{"compound": "HgZn3STe3", "space_group": "R3m", "method": "PET-MAD-S 1.6 (machine-learned potential)", "energy of formation [eV per atom]": -0.5}
{"compound": "rhombohedral Bi2CaLi4", "space_group": "R-3m, rhombohedral", "method": "PET-MAD-S 1.6 (machine-learned potential)", "energy of formation [eV per atom]": -0.8}
{"compound": "B2Al5As4Sb3", "space_group": "R3m", "method": "PBEsol", "energy of formation [eV per atom]": 0.0}
{"compound": "rutile-type tungsten dioxide", "method": "r2SCAN+rVV10", "remark": "doubtful: it includes the strain energy of another functional's geometry", "energy of formation [eV per atom]": -2.1, "observed": "WO2 (P21/c): formation enthalpy -589.9 kJ/mol"}
{"compound": "NiCo2Cu2Al", "space_group": "Imm2", "method": "r2SCAN", "energy of formation [eV per atom]": 0.0}
{"compound": "BiSbSe2Te", "space_group": "R-3m", "method": "r2SCAN+D3(BJ)", "energy of formation [eV per atom]": -0.3}
{"compound": "hexagonal Co3Cr", "space_group": "P63/mmc, hexagonal", "method": "LDA", "remark": "doubtful: it includes the strain energy of another functional's geometry", "energy of formation [eV per atom]": -0.1}
{"compound": "Fe4SiGe3", "space_group": "Im-3m", "method": "MACE-MPA-0 (machine-learned potential)", "energy of formation [eV per atom]": -0.1}
{"compound": "MgSiAsP", "space_group": "C2", "system": "C2 order", "method": "r2SCAN", "energy of formation [eV per atom]": -0.5}
{"compound": "Sc5PSe4", "space_group": "I4/m", "method": "PBEsol", "energy of formation [eV per atom]": -1.7}
{"compound": "cubic LiRuSiV", "space_group": "F-43m, cubic", "method": "RPA@r2SCAN", "remark": "doubtful: it includes the strain energy of another functional's geometry", "energy of formation [eV per atom]": -0.5}
{"compound": "cubic HgMg3S4", "space_group": "P-43m, cubic", "method": "r2SCAN", "energy of formation [eV per atom]": -1.3}
{"compound": "ScNiLiAl", "space_group": "F-43m", "method": "MACE-MPA-0 (machine-learned potential)", "energy of formation [eV per atom]": -0.4}
{"compound": "tetragonal Cd3Hg2S4Se", "space_group": "I-4m2, tetragonal", "method": "LDA", "remark": "doubtful: it includes the strain energy of another functional's geometry", "energy of formation [eV per atom]": -0.5}
{"compound": "orthorhombic CoNi2Pt3Si3", "space_group": "Imm2, orthorhombic", "method": "r2SCAN", "energy of formation [eV per atom]": -0.2}
{"compound": "rhombohedral Bi2O3 (bismuth(III) oxide)", "space_group": "R3m, rhombohedral", "method": "RPA@r2SCAN", "energy of formation [eV per atom]": -1.2, "observed": "Bi2O3 (P21/c): formation enthalpy -573.2 kJ/mol"}